DFT results

formula; symmetry; system; experiment; method; remark; highest zone-center phonon frequency [cm⁻¹]
2H-SiC; P63mc; -2.25% biaxial strain in the (10-10) plane, other dimensions held; unstrained SiC (3-layer polytype, F-43m): highest zone-centre phonon 795 cm⁻¹ (Raman); GFN1-xTB (tight binding); without LO-TO splitting; 776
SrK2C2O6; R-3m; -; -; MACE-MPA-0 (machine-learned potential); without LO-TO splitting; 1371
OsO2; P4_2/mnm; pressure: 7.5 GPa; OsO2 (P42/mnm) at ambient pressure: highest zone-centre phonon 726 cm⁻¹ (single crystal, polarized Raman); PET-OMAD-S (machine-learned potential); without LO-TO splitting; 765
AlRu; Pm-3m; in the unit cell of RuSi; -; r²SCAN; without LO-TO splitting; 367
GaPdLi2; F-43m; -; -; GGA-PBEsol; without LO-TO splitting; 427
HfTa3C4; P4/mmm; -; -; PET-OMAD-S (machine-learned potential); without LO-TO splitting; 658
TaWMoN3; P3m1; -; -; SevenNet-0 (machine-learned potential); without LO-TO splitting; 633
rock-salt YS; Fm-3m; -; -; GGA-PBEsol; without LO-TO splitting; 300
NiAgCu2; I4/mmm; -; -; r²SCAN; without LO-TO splitting; 242
PtHg2; P4/mmm; -; -; PET-OMAD-S (machine-learned potential); without LO-TO splitting; 165
AlGaInP3; P3m1; -; -; GFN1-xTB (tight binding); without LO-TO splitting; 379
Ba2AlTaO6; Fm-3m; -; -; GGA-PBEsol; without LO-TO splitting; 782
TiMo3N4; Pm-3m; -; -; PET-OMat-S (machine-learned potential); without LO-TO splitting; 404
clausthalite (PbSe); -; -2.4% biaxial strain parallel to (001); unstrained PbSe (Fm-3m): zone-centre TO phonon 44 cm⁻¹ (300 K); LDA; without LO-TO splitting; 73
CaO; -; +1.6% [111] uniaxial strain; unstrained CaO (Fm-3m): highest zone-centre phonon 295 cm⁻¹ (infrared dielectric response); GGA-PBEsol; without LO-TO splitting; 271
RhPtNiAl3; P4mm; -; -; PET-OMat-S (machine-learned potential); without LO-TO splitting; 349
BAlPSb; P3m1; -; -; GGA-PBEsol; without LO-TO splitting; 660
PtMo2Ta; P4_2/mmc; -; -; PET-MAD-S 1.6 (machine-learned potential); without LO-TO splitting; 260
rock-salt HfC; Fm-3m; pressure: 12 GPa; -; GGA-PBEsol; without LO-TO splitting; 494
AlRu2Ni; F-43m; -; -; r²SCAN; without LO-TO splitting; 302
NbTaSi; P3m1; -; -; GGA-PBEsol; without LO-TO splitting; 423
hexagonal MgB2; -; pressure: 20 GPa; -; LDA; "doubtful; without LO-TO splitting"; 759
cubic TaC; -; +1.6% (001) biaxial strain, out-of-plane dimension fixed; -; PET-OMAD-S (machine-learned potential); without LO-TO splitting; 567
diamond (C); -; +2% biaxial strain parallel to (001); unstrained C (diamond, Fd-3m): highest zone-centre phonon 1332 cm⁻¹ (single crystal, T2g, Raman); GGA-PBEsol; without LO-TO splitting; 1273